ordered Mg₀.₅Cd₀.₂₅Zn₀.₂₅O (space group #160) | PBEsol+D3(BJ) | mean atomic volume 10.2 Å³/atom
Zr₃Ir₆Fe₂Co (space group #12) | vdW-DF-cx | net magnetization 0.33 μB per atom
KRbAuBr₃Cl (space group #6) | SevenNet-l3i5 (machine-learned potential) | E_form -1.23 eV per atom
1T-PtSe2 (space group P-3m1) | rVV10 | mean atomic volume 21.8 Å³/atom; vs measured: volume 20.18 Å³/atom (diffraction)
GaAlNAs (space group #17), -1% biaxial strain in the (010) plane | r2SCAN meta-GGA (remark: doubtful) | electron-phonon coupling constant λ 0.206 | electronic mean free path ℓ at 300 K 13.21 nm
LaYCu₂Ga₂ (space group #164), on the lattice of LaYCu2Si2 | r2SCAN+D3(BJ)+SOC | average DOS within approximately ±0.2 eV of the Fermi level 0.810 states/eV per atom
Rb₂MnI₅Br (space group #107) | PBEsol+U | net magnetization 0.35 μB per atom
Au3Rh (space group Pm-3m) | GGA-PBEsol | K_0 197 GPa
IrSiSe (space group P21/c) | GGA-PBEsol | conduction-band effective mass 0.39 m_0
LaSc2Si3 (space group P4/mmm), on the lattice of LaSc2Al3 | r2SCAN meta-GGA | mean distance to the closest neighbouring atom 2.990 Å | mean distance between the Si site and its first-shell neighbors 3.198 Å
gallium antimonate (GaSbO₄) (space group #216) | PET-OMAD-S (machine-learned potential) (remark: without LO-TO splitting) | highest Γ-point phonon frequency 990 1/cm
ZnCd₂C₃N₆ (space group #12), -1% biaxial strain in the (010) plane | optB88-vdW | mean atomic volume 12.6 Å³/atom
Y₃AgAl₃Si₂ (space group #189) | MS-PBEl (remark: doubtful) | average DOS within approximately ±0.2 eV of the Fermi level 0.474 states/eV per atom
LiLaS₂ (space group #160) | vdW-DF-C09 | conduction-band effective mass 0.82 m_0
germanium monohydride (GeH) (space group #166) | HSE06+D3 (remark: doubtful: it relaxed to a cell whose proportions differ from the given one's by over 8%) | mean atomic volume 18.3 Å³/atom
KNaMg2P2 (space group P4mm) | PET-MAD-S 1.6 (machine-learned potential) | mean atomic volume 23.3 Å³/atom
CaIrO3-type magnesium metagermanate, -2% biaxial strain in the (010) plane | GGA-PBEsol | static ε_r 16.8; vs measured: unstrained MgGeO3 (Pbca): static permittivity 6.8 (polycrystal, microwave dielectric measurement)
VSnO₄ (space group #109) | MACE-MPA-0 (machine-learned potential) | G_VRH 87.58 GPa | isotropic Young's modulus in the Voigt–Reuss–Hill (VRH) scheme 231.3 GPa | maximum zone-centre vibrational frequency of the computational cell 717.8 1/cm | polycrystalline Poisson's ratio ν (Hill average) 0.321 | v_L (polycrystal) 7.649 km s⁻¹ | transverse wave speed c_T in a polycrystalline solid 3.931 km s⁻¹
TiHfTaGe₆ (space group #3), at 1.5 GPa | MACE-MPA-0 (machine-learned potential) (remark: without LO-TO splitting) | highest Γ-point phonon frequency 282 1/cm
B20 RuGe (space group P213), +1% uniaxial strain along [110], other dimensions held | HSE06 hybrid DFT | calculated minimum direct energy gap 0.713 eV; vs measured: unstrained RuGe (B20 cubic, P213): band gap 0.15 eV (ceramic, electrical resistivity)
HfPtS₄ (space group #164), +1% biaxial strain in the (0001) plane | optB88-vdW | mean atomic volume 21.1 Å³/atom
ZnMg3SeTe3 (space group Pmm2) | GGA-PBEsol | static ε_r 8.9
Na2CaHfTe4 (space group P2/m) | HISS+SOC | calculated minimum direct energy gap 0.933 eV | hole effective mass (harmonic mean over directions) 0.301 m_0
Ti₃RuCN₃ (space group #25) | SevenNet-l3i5 (machine-learned potential) | E_form -1.03 eV per atom
Sr₂HgGe (space group #225) | r2SCAN meta-GGA (remark: without LO-TO splitting) | highest Γ-point phonon frequency 122 1/cm
CsCl-type IrAl, -2.25% uniaxial strain along [001] | DFT-LDA | lowest zone-center optical phonon frequency (negative if imaginary) 298.3 1/cm
NaLuO₂ (space group #194) | r2SCAN meta-GGA | calculated minimum direct energy gap 4.108 eV
Cu₂AgB (space group #160), on the lattice of Pd2AgB | r2SCAN meta-GGA | bulk resistivity × MFP, basal plane 9.536 10⁻¹⁶ Ω m² | ρλ product along [001] 12.37 10⁻¹⁶ Ω m²
La₂ScZrP₄ (space group #10) | r2SCAN meta-GGA | mean atomic volume 22.7 Å³/atom
cadmium carbodiimide (CdCN₂) (space group #166) | HSE06 hybrid DFT | lattice constant a 3.578 Å | lattice constant c 14.53 Å | ρ 4.715 g/cm3 | mean distance to the closest neighbouring atom 1.516 Å | minimum first-shell coordination distance d_min of C 1.226 Å | longest C–X distance (X = first-shell neighbor) 1.226 Å; vs measured: a = 3.532, c = 14.555 Å (diffraction)
Hf₄AgN₂S (space group #187) | BLYP | average DOS within approximately ±0.2 eV of the Fermi level 0.505 states/eV per atom
HfSSe (space group #156), -0.8% biaxial strain in the (0001) plane | r2SCAN+D3(BJ) | lattice constant a 3.661 Å | lattice constant c 18.20 Å | ρ 6.830 g/cm3 | mean distance to the closest neighbouring atom 2.590 Å | minimum first-shell coordination distance d_min of Se 2.648 Å | longest Se–X distance (X = first-shell neighbor) 2.661 Å